According to DFT-PBE, L21 MnNi2In has a density of states within about 0.4 eV of the Fermi energy of 0.699 states/eV per atom, a spin polarization ratio near the Fermi energy of -29.96 % and a maximum site-projected spin moment of 3.583 Bohr magnetons. When it is measured, the ordered moment is 3.7 μB (for Mn, 15 K, XMCD).